First-principles data

| crystal | symmetry | case | theory | remark | result | experiment |
|---|---|---|---|---|---|---|
| W3MoS2Se6 | P3m1 | -0.75% biaxial strain in the (0001) plane | r2SCAN+D3(BJ) | without LO-TO splitting | ω_max(Γ) 429 cm-1 | - |
| MgHfIrGa | F-43m | - | r²SCAN | - | crystal density 11.56 g cm⁻³; mean nearest-neighbour (NN) spacing 2.788 Å; lattice constant a 6.439 Å; ⟨d⟩ from the Ir site to its 8 NNs 2.788 Å | - |
| Ga₅PN₂Sb₂ | R3m | - | PBEsol | - | ΔHf 0.1 eV atom⁻¹ | - |
| HgCdSe2 | P3m1 | - | r²SCAN | - | ΔHf -0.5 eV atom⁻¹ | - |
| La4In2O | I4/mmm | - | HSE03 | - | density of electronic states g(E) within roughly 0.2 eV on either side of the Fermi level 0.519 states/eV per atom | - |
| LaTiAs | P4/nmm | - | r²SCAN | - | electrical resistivity at 300 K 43 uOhm cm | - |
| SrSe | R3m | - | PBEsol | - | mean atomic volume 30 Å³/atom | SrSe (Fm-3m): volume 30.23 Å³/atom (diffraction) |
| Ca₂AgGa | P4/mmm | - | PBEsol | without LO-TO splitting | ω_max(Γ) 199 cm-1 | - |
| ZrMoGe4 | Cmmm | - | r²SCAN | - | density of electronic states g(E) within roughly 0.2 eV on either side of the Fermi level 0.364 states/eV per atom; Drude plasma energy ħω_p averaged over directions 4.883 eV; orientationally averaged ρλ figure of merit 14.56 10⁻¹⁶ Ω m² | - |
| BaGa₄Ge₃ | P4/mmm | - | r²SCAN | - | electrical resistivity at 300 K 18 uOhm cm | - |
| CaLiP | P6₃/mmc | - | MACE-MPA-0 (machine-learned potential) | - | incompressibility 46 GPa | - |
| ZrPd3 | I4/mmm | - | EAM (force field) | - | elastic stiffness coefficient c44 50.77 GPa; Hill-averaged Poisson ratio 0.428; longitudinal wave velocity of the polycrystalline aggregate 4.397 km/s; transverse elastic wave velocity in the polycrystal 1.556 km/s; θD^el 204.2 K | - |
| Zr₂Sn | I4/mcm | - | HISS | without LO-TO splitting | ω_max(Γ) 261 cm-1 | - |
| YGaCu₂Te₄ | P2/m | - | HSE06 | - | ΔHf -0.6 eV atom⁻¹ | - |
| Al5N2AsSb2 | R3m | - | PBEsol | - | frequency of the lowest Γ-point optical mode (negative values denote imaginary frequencies) -30.68 cm-1 | - |
| BeCdGe₂P₄ | I-4 | - | r²SCAN | - | incompressibility 82 GPa | - |